ZnSnO2 (P4mm) was studied in rev-vdW-DF2, where its theoretical smallest valence-to-conduction band gap at the same k-point equals 1.921 eV.

Within GW (G0W0 from PBEsol), GaNbO4 (P-4m2) is found to have a theoretical smallest valence-to-conduction band gap at the same k-point of 3.690 eV.

Li3N (P6/mmm) was studied in HSE06@PBE, where its theoretical smallest valence-to-conduction band gap at the same k-point equals 2.304 eV.

PbCdSn2S4 (C2/m) was studied in HSE06@PBE, where its theoretical smallest valence-to-conduction band gap at the same k-point equals 1.147 eV.

Within r2SCAN0, Na6SiWO8 (P2) is found to have a theoretical smallest valence-to-conduction band gap at the same k-point of 5.573 eV.

ilmenite-type MgSnO3 was studied in DFT-PBEsol, where its theoretical smallest valence-to-conduction band gap at the same k-point equals 2.699 eV.

MgZn2O3 (Cmc21) was studied in HSE06@PBE, where its theoretical smallest valence-to-conduction band gap at the same k-point equals 3.594 eV. As measured, MgZn2O3 (alloy, P63mc) has a band gap of 3.99 eV (film, optical transmission).

HfZr2TiO8 (I-4) (+2% uniaxial strain along [110]) was studied in GW (G0W0 from PBEsol), where its theoretical smallest valence-to-conduction band gap at the same k-point equals 5.344 eV.

Zr2PbSiO8 (I-4m2) was studied in DFT-PBEsol, where its theoretical smallest valence-to-conduction band gap at the same k-point equals 2.171 eV.

CdS (P63mc) (+0.5% biaxial strain in the (10-10) plane) was studied in DFT (LDA), where its theoretical smallest valence-to-conduction band gap at the same k-point equals 0.854 eV. Measurements on unstrained CdS (cubic, F-43m) find a band gap of 2.5 eV (298 K).

Within PBE0, PbSi2N4 (I-42d) is found to have a theoretical smallest valence-to-conduction band gap at the same k-point of 2.961 eV.

ordered Si0.125Ge0.875 (Amm2) (+2% uniaxial strain along [010], other dimensions held) was studied in DFT-HSE06, where its theoretical smallest valence-to-conduction band gap at the same k-point equals 0.294 eV.

Within GLLB-SC, In5BN6 (P31m) is found to have a theoretical smallest valence-to-conduction band gap at the same k-point of 0.883 eV.

CeOSe (F-43m) was studied in DFT-HSE06, where its theoretical smallest valence-to-conduction band gap at the same k-point equals 2.253 eV.

ordered Mg0.75Zn0.25O (P3m1) was studied in DFT (LDA), where its theoretical smallest valence-to-conduction band gap at the same k-point equals 2.176 eV.

Within DFT-HSE06, CsScCl4 (P42/nmc) (+2% biaxial strain in the (001) plane) is found to have a theoretical smallest valence-to-conduction band gap at the same k-point of 6.257 eV.

Within DFT (LDA), Zn3HgS2Se2 (Cm) is found to have a theoretical smallest valence-to-conduction band gap at the same k-point of 0.480 eV.

HgMgSeTe (R3m) (+2.25% shear strain between [11-20] and [0001]) was studied in GW (G0W0 from PBE), where its theoretical smallest valence-to-conduction band gap at the same k-point equals 0.872 eV.

ZnSiN2 (R3m) (on the lattice of ZnGeN2) was studied in DFT-PBEsol, where its theoretical smallest valence-to-conduction band gap at the same k-point equals 0.162 eV.

Within BLYP, Ti2RuFeO6 (R3) is found to have a theoretical smallest valence-to-conduction band gap at the same k-point of 0.643 eV.

Cd2Zn2S3Se (Pmm2) was studied in B3LYP, where its theoretical smallest valence-to-conduction band gap at the same k-point equals 2.671 eV.

ordered Sn0.25Si0.75 (P3) was studied in HSE06@PBE, where its theoretical smallest valence-to-conduction band gap at the same k-point equals 0.929 eV.

Within DFT (LDA), HfSi3C4 (P3m1) is found to have a theoretical smallest valence-to-conduction band gap at the same k-point of 1.269 eV.

Within DFT-HSE06, Pb2ZrTiO6 (I4mm) is found to have a theoretical smallest valence-to-conduction band gap at the same k-point of 3.808 eV.